Calculated properties

[r²SCAN] rhombohedral C4Ti5W3 in #160, vanadium substitutional on tungsten (site 3 of 3), 1 in 12: mean density of states in a window of roughly ±0.4 eV centred on EF = 0.664 states/eV per atom
[PET-OMat-S+D3(BJ) (machine-learned potential)] K2CdSn in Cmcm, neutral Sn interstitial, 32-atom cell, from the pure elements: formation energy = 0.88 eV
[GGA-PBEsol] Ir8Ru, (110) slab, about 12 Å thick ({100} on the underlying cubic axes), with Au for the outermost Ir: work function Φ = 5.28 eV
[rev-vdW-DF2] tetragonal GaScTa in #129, (100) surface plane, 9.7 Å film: theoretical band gap = 0.00 eV
[GGA-PBEsol] La6AlTe2 in P-62m (remark: without LO-TO splitting): highest-frequency Γ mode without LO–TO splitting = 296 cm^-1
[GGA-PBEsol] tetragonal Mn7TiV4Zr4 in #107: atomic volume = 13.8 A^3/atom
[rev-vdW-DF2] tetragonal HfMgZn in #129, (100) surface plane, 6.4 Å film (remark: doubtful: it includes the strain energy of another functional's geometry): surface formation energy = 1.48 J m⁻²
[r2SCAN+rVV10] orthorhombic AlCa2Cu4Ge3 in #21, iron substitutional on copper (site 2 of 3), 1 in 12 (remark: doubtful: it includes the strain energy of another functional's geometry): substitution energy E_sub = 0.28 eV
[HSE] hexagonal As2MnSc6 in #189: theoretical band gap = 0.00 eV
[GGA-PBEsol] monoclinic Fe2NiPdPt2 in #8: longitudinal wave speed cL in a polycrystal = 4.992 km/s, shear sound speed (polycrystalline) = 2.606 km/s, θD from the mean sound velocity = 367.5 K
[EV93] tetragonal Al2In3Sb5 in #119, neutral antimony vacancy (next to 2 Al and 2 In), 30-atom cell (remark: doubtful: the moment doesn't fit the electron count, so bands are partly filled on this k-mesh): M_tot per cell = 0.515 μB, maximum atom-resolved spin moment = 0.028 μB
[HSE] Pd6SiSb2 in P-62m: mean density of states in a window of roughly ±0.2 eV centred on EF = 0.347 states/eV per atom
[vdW-DF-cx] cubic Cu4NbRh in #216, iridium substitutional on rhodium, 1 in 4 (remark: doubtful: it includes the strain energy of another functional's geometry): substitution energy E_sub = -0.02 eV
[GGA-PBEsol] tetragonal AuPd8 in #139, (100) surface plane, 16.5 Å film: surface formation energy = 1.94 J m⁻²
[HSE12s] orthorhombic P2S3 in #31, ultrathin sheet, 2 layers: E_vac − E_CBM = 3.32 eV
[HSE] trigonal Al2MoN2Zr3 in #156, (11-20) surface plane, 7.9 Å film (remark: doubtful: it includes the strain energy of another functional's geometry): surface formation energy = 1.85 J m⁻²
[LDA] cubic AlIrMgTi in #216, (110) surface plane, 17.5 Å film (remark: doubtful: it includes the strain energy of another functional's geometry): surface formation energy = 2.04 J m⁻²
[HSE03] tetragonal AgAs2Ce in #129: net spin moment = 0.21 μB/atom; vs expt.: AgAs2Ce (orthorhombic ordered variant of HfCuSi2 type, Pbcm): saturation moment per atom = 0.3 μB (single crystal, in a saturating field, 2 K, isothermal magnetisation)
[LDA] tetragonal GeO8SiZr2 in #119: atomic volume = 11.1 A^3/atom
[SOGGA] triclinic CaCuO8W2 in #2, neutral copper on the tungsten site, 36-atom cell, from the pure elements (remark: doubtful: it includes the strain energy of another functional's geometry): formation energy = 10.68 eV
[MS0] triclinic Ag2GaInSeTe3 in #1: atomic volume = 30.4 A^3/atom
[HSE] BaB2PbO6 in R-3, N substituting for O, 1 in 24: theoretical widest DOS gap near the Fermi level EF = 3.049 eV, theoretical gap between the highest occupied and lowest unoccupied levels = 3.049 eV, M_tot per cell = 1 μB, maximum atom-resolved spin moment = 0.528 μB
[N12] wurtzite OZn, molybdenum substitutional on zinc, 1 in 18: maximum atom-resolved spin moment = 1.567 μB
[r²SCAN] phi-AgIn2 in #140, (100) surface plane, 13.6 Å film: surface formation energy = 0.66 J m⁻²